Task: estimate the PBE result for BaPbHf<sub>2</sub>O<sub>6</sub> [No. 38].
Answer: conduction-band effective mass 0.90 m_e

Q: What does PBE give for CrB-type CaSi?
A: The V/N is 23.8 A^3/atom.
Measurements on CaSi (Cmcm) find a volume of 24.22 Å³/atom (diffraction).

Task: estimate the r2SCAN result for WMoN<sub>2</sub> [No. 9] ((001) in-plane biaxial strain of -3%, no out-of-plane cell relaxation).
Answer: average DOS within approximately ±0.4 eV of the Fermi level 0.339 states/eV per atom, energy relative to the unstrained structure 44.72 meV atom⁻¹ and mean in-plane normal stress in the tension-positive convention -24.87 GPa

Task: estimate the PBEsol result for MgZn<sub>3</sub>O<sub>4</sub> [No. 6].
Answer: relative energy vs. Cc ordering 0.036 meV atom⁻¹

Q: What does PBE+D3(BJ) give for CuO [No. 194] (external pressure of 3 GPa) (remark: doubtful)?
A: The average DOS within approximately ±0.4 eV of the Fermi level is 0.942 states/eV per atom.

Q: What does PBEsol give for Sn2SiC3 [Cm]?
A: The enthalpy of formation is 0.50 eV per atom.

Q: What does rigid-ion Morse (force field) give for diopside (CaMgSi<sub>2</sub>O<sub>6</sub>) [No. 15] (+2% isotropic strain within the (001) plane)?
A: The V/N is 11.6 A^3/atom.
In the lab, unstrained CaMgSi2O6 (C2/c) shows a volume of 10.96 Å³/atom (297 K, diffraction).

Q: What does rev-vdW-DF2 give for TiTaC2 [R3m]?
A: The V/N is 13.5 A^3/atom.

Task: estimate the PBEsol result for Ga4PbSi [R3m] (+2% uniaxial strain along [0001]).
Answer: average DOS within approximately ±0.2 eV of the Fermi level 0.428 states/eV per atom, energy relative to the unstrained structure 0.658 meV atom⁻¹ and uniaxial stress (tension positive) 0.604 GPa

Q: What does HSE06@PBE give for ZnSiO<sub>3</sub> [No. 155] (-2% [0001] uniaxial strain)?
A: The calculated bandgap is 5.34 eV.

Task: estimate the MACE-MPA-0 (machine-learned potential) result for Co<sub>2</sub>Ag<sub>3</sub>Cu<sub>11</sub> [No. 156].
Answer: lowest q = 0 optical phonon frequency ν<sub>opt</sub> (minus sign if imaginary) 18.58 1/cm

Task: estimate the PBEsol result for ScInN<sub>2</sub> [No. 166].
Answer: V/N 11.8 A^3/atom

Task: estimate the PET-OMAD-S (machine-learned potential) result for B2 ScAl (+1.2% isotropic strain within the (001) plane).
Answer: V/N 18.8 A^3/atom

Task: estimate the PET-OMat-S+D3(BJ) (machine-learned potential) result for CsPt2Se3 [R-3m].
Answer: V/N 27.8 A^3/atom

Task: estimate the PBE result for NaFeO2 [C2/m] (+0.5% biaxial strain in the (100) plane).
Answer: lattice constant a 5.361 Å, b lattice parameter 3.028 Å, unit-cell edge length c 5.692 Å, mass density 4.210 g/cm^3, average nearest-neighbor distance 2.134 Å and minimum first-shell distance around Na 2.390 Å
In the lab, unstrained NaFeO2 (phase not stated) shows a density of 4.05 g/cm³.

Task: estimate the PBE result for HfZrCo<sub>6</sub>B [No. 99].
Answer: V/N 12.1 A^3/atom

Task: estimate the PBE+D3(BJ) result for MoAsF [No. 160] (+0.75% [1-100] uniaxial strain).
Answer: energy relative to the unstrained structure 0.420 meV atom⁻¹ and uniaxial stress (tension positive) 1.304 GPa

Task: estimate the PBE result for CoCuAl<sub>2</sub> [No. 123] (remark: without LO-TO splitting).
Answer: highest phonon wavenumber at q = 0 (without LO–TO splitting) 359 1/cm

Task: estimate the r2SCAN+D3(BJ) result for Hf<sub>2</sub>ZrTiS<sub>2</sub>Se<sub>6</sub> [No. 8] (+0.75% isotropic strain within the (100) plane).
Answer: longest Hf–X distance (X = first-shell neighbor) 2.666 Å and perpendicular strain ε<sub>⊥</sub> along the (100) normal -0.352 %

Task: estimate the r2SCAN result for Zr<sub>2</sub>Al [No. 140] (-0.5% isotropic strain within the (001) plane).
Answer: perpendicular strain ε<sub>⊥</sub> along the (001) normal 0.480 %

Task: estimate the PBEsol result for Pd4Ni3 [R-3m] (+2% biaxial strain in the (0001) plane).
Answer: lattice constant a 2.719 Å, unit-cell edge length c 43.65 Å, mass density 10.72 g/cm^3, average nearest-neighbor distance 2.523 Å, minimum first-shell distance around Ni 2.405 Å and longest Ni–X distance (X = first-shell neighbor) 2.719 Å

Task: estimate the GW (G0W0@LDA) result for CdI2-type HfS<sub>2</sub> (-1% [1-100] uniaxial strain).
Answer: calculated bandgap 1.81 eV
In experiments on unstrained HfS2 (1T layered, P-3m1), the band gap is 2.0 eV.

Q: What does PET-MAD-S 1.6 (machine-learned potential) give for SnGe<sub>5</sub>N<sub>8</sub> [No. 6] (-2.4% isotropic strain within the (001) plane)?
A: The V/N is 12.6 A^3/atom.

Task: estimate the RPBE result for Rb4PBr [P-6m2] (on the lattice of Rb4PCl).
Answer: calculated bandgap 0.33 eV